Simulation summary

crystal  space group  system  measured  functional  shear modulus [GPa]  Young's modulus [GPa]
V-Au-Ga compound VAu₅Ga₂  Pmc2₁  -  -  DFT (r2SCAN)  18  51
SbAs  R3m  -  -  DFT (r2SCAN)  24  60
Li₂CaGe (lithium calcium germanide)  Fm3̄m  -  -  DFT-PBE  27  65
Sc-V-Re compound ScVRe  Imma  no spin  -  DFT (r2SCAN)  49  134
RbNbV₂O₈ (rubidium niobium vanadium oxide)  Pnma  -  -  r²SCAN+rVV10  31  72
W-Os-Pd compound WOs₈Pd  Amm2  -  -  DFT (r2SCAN)  221  558
RbScTiO₄ (rubidium scandium titanium oxide)  R3̄  -  -  r²SCAN+rVV10  25  67
GdScS3  Pnma  -  -  DFT-PBE  34  89
AgTaWO₆ (silver tantalum tungsten oxide)  R3  -  -  DFT (r2SCAN)  26  74
NiRhF6  R-3  -  -  DFT (r2SCAN)  36  87
CuIn3SnP4  R3m  -  -  r²SCAN+rVV10  19  51
powellite (CaMoO₄)  -  -  shear modulus = 39.84 GPa (293 K, Hill average from single-crystal elastic constants), Young's modulus = 103 GPa  DFT (r2SCAN)  41  105
rock-salt ScN  -  -  -  DFT (r2SCAN)  169  401
MnCuGe (manganese copper germanide)  Pnma  -  -  DFT (r2SCAN)  42  111
Lu-Pd compound LuPd₃  Pm3̄m  -  -  DFT-PBE  52  138
Ta-Os compound TaOs  P4/mmm  -  -  DFT (r2SCAN)  106  285
CoAl(BO₃)₂  R3̄  -  -  r²SCAN+U  156  383
HfCu₂Si₂ (hafnium copper silicide)  I4/mmm  no spin  -  DFT (r2SCAN)  71  186
NbVCN  R3m  -  -  DFT (r2SCAN)  161.9  412
CrRh  P4/mmm  -  -  DFT (r2SCAN)  99  251
ReFe3B2  P6/mmm  -  -  DFT-PBE  174  439
NiGeSe  Pca2₁  -  -  DFT (r2SCAN)  72.5  179
Ni-Cu-Zn compound Ni₂CuZn  I4/mmm  -  -  r²SCAN+rVV10  65  175
Ho₄O₄(BO₃)Cl  P2₁/c  -  -  r²SCAN+rVV10  54  143
W₄ReAlC₆ (tungsten rhenium aluminum carbide)  R3̄m  no spin  -  DFT (r2SCAN)  233  576
Na-Th compound NaTh₇  Fm3̄m  -  -  r²SCAN+rVV10  34  85
orthorhombic HgO  -  -  -  DFT (r2SCAN)  14  37
hexagonal close-packed Os  -  -  shear modulus = 275.2 GPa (single crystal, Hill average of measured single-crystal constants), Young's modulus = 675.2 GPa (single crystal, Hill average of measured single-crystal constants)  DFT-PBE  262  645
Dy-Au-In compound DyAuIn  P6̄2m  -  -  DFT-PBE  39.4  102
LiSrAs (lithium strontium arsenide)  P4/nmm  -  -  DFT (r2SCAN)  31  75
Sc(CN₂)Cl  Pmma  -  -  DFT (r2SCAN)  26  62
TiVSb (titanium vanadium antimonide)  P3̄m1  -  -  DFT-PBE  39  104